beta-carborundum was studied in BEEF-vdW, where its aggregate shear modulus equals 191 GPa, its tensile modulus (isotropic) equals 441 GPa, its aggregate Poisson's ratio equals 0.153, its C11 equals 388 GPa, its C12 equals 124 GPa and its C13 equals 124 GPa. In experiments on SiC (F-43m), the shear modulus is 192 GPa (zinc blende (3C, beta), quoted earlier experiment), the Young's modulus is 414 GPa (polycrystal, chemically vapor deposited, fully dense), the Poisson's ratio is 0.181 (cubic, polycrystal, 293 K), the C11 is 395 GPa and the C12 is 142 GPa (β, single crystal, 298 K).